Experiment gives SiC (6H, P63mc) a refractive index of 2.55 (in the basal plane, 300 K, infrared). r2SCAN predicts that 33R-SiC has an ordinary index of refraction n$_o$ (E ⊥ c) of 2.562.
r2SCAN predicts that MgBe2S3 [Cc] has a RI for light linearly polarised in the direction θ = 47° (from z), φ = 180° (from x) of 2.132, a refractive index for polarisation parallel to the b-axis of 2.133 and a RI for light linearly polarised in the direction θ = 43° (from z), φ = 0° (from x) of 2.139.
r2SCAN gives Be1 S1 [No. 160] an ordinary index of refraction n$_o$ (E ⊥ c) of 2.224 and an index of refraction for c-polarized light of 2.227.
r2SCAN predicts that Ca2Si5N8 [Cc] has a RI for light linearly polarised in the direction θ = 14° (from z), φ = 0° (from x) of 2.021 and a RI for light linearly polarised in the direction θ = 76° (from z), φ = 180° (from x) of 2.028.
Experiment gives MgAl10O16 (spinel, Fd-3m) a refractive index of 1.729 (at 589 nm, synthetic) and a refractive index of 1.729 (at 589 nm, synthetic, MgO.5Al2O3). r2SCAN predicts that MgAl10O16 [R3m] has an ordinary index of refraction n$_o$ (E ⊥ c) of 1.733 and an index of refraction for c-polarized light of 1.721.
r2SCAN gives ordered ZnGe$_{0.5}$Si$_{0.5}$N$_2$ [No. 4] a RI for light linearly polarised in the direction θ = 64° (from z), φ = 0° (from x) of 2.250, a RI for light linearly polarised in the direction θ = 26° (from z), φ = 180° (from x) of 2.263 and a refractive index for polarisation parallel to the b-axis of 2.275.
r2SCAN predicts that Be2 Mg1 Se3 [No. 9] has a RI for light linearly polarised in the direction θ = 44° (from z), φ = 180° (from x) of 2.268, a refractive index for polarisation parallel to the b-axis of 2.270 and a RI for light linearly polarised in the direction θ = 46° (from z), φ = 0° (from x) of 2.276.
r2SCAN predicts that wurtzite Ge$_{0.5}$Si$_{0.5}$ [No. 186] has an ordinary index of refraction n$_o$ (E ⊥ c) of 3.508 and an index of refraction for c-polarized light of 3.648.
r2SCAN predicts that Pd4 Sb4 Ti3 [No. 121] has an ordinary index of refraction n$_o$ (E ⊥ c) of 4.511 and an index of refraction for c-polarized light of 4.468.
r2SCAN predicts that ordered AlAs$_{0.5}$P$_{0.5}$ [No. 115] has an ordinary index of refraction n$_o$ (E ⊥ c) of 2.791 and an index of refraction for c-polarized light of 2.794.
r2SCAN predicts that Al2 Mg2 N4 Sr1 [No. 8] has a refractive index for polarisation parallel to the b-axis of 2.162, a RI for light linearly polarised in the direction θ = 31° (from z), φ = 180° (from x) of 2.208 and a RI for light linearly polarised in the direction θ = 59° (from z), φ = 0° (from x) of 2.226.
In experiments on Al1 O4 P1 (P3221), the refractive index is 1.503 (for light of 2,000 nm polarised in the basal plane, by minimum deviation in a prism, on a single crystal). r2SCAN predicts that Al1 O4 P1 [No. 4] has a RI for light linearly polarised in the direction θ = 72° (from z), φ = 180° (from x) of 1.450, a RI for light linearly polarised in the direction θ = 18° (from z), φ = 0° (from x) of 1.451 and a refractive index for polarisation parallel to the b-axis of 1.452.
As measured, LiAlSiO4 (R3) has a refractive index of 1.572 (for visible light polarised in the basal plane) and a refractive index of 1.586 (for visible light polarised along c). r2SCAN predicts that α-LiAlSiO$_4$ [No. 146] has an ordinary index of refraction n$_o$ (E ⊥ c) of 1.576 and an index of refraction for c-polarized light of 1.589.
r2SCAN gives Al2 Ge1 N4 Zn1 [No. 121] an ordinary index of refraction n$_o$ (E ⊥ c) of 2.209 and an index of refraction for c-polarized light of 2.206.
Experiment gives BeF2 (amorphous) a refractive index of 1.3 (at 1-1.5 um wavelength). Experiment gives BeF2 (phase not stated) a refractive index of 1.328 (at 589 nm). r2SCAN predicts that α-quartz BeF$_2$ has an ordinary index of refraction n$_o$ (E ⊥ c) of 1.343 and an index of refraction for c-polarized light of 1.346.
r2SCAN predicts that Al1 Cu1 S1 Te1 [No. 9] has a RI for light linearly polarised in the direction θ = 43° (from z), φ = 180° (from x) of 2.731 and a RI for light linearly polarised in the direction θ = 47° (from z), φ = 0° (from x) of 2.748.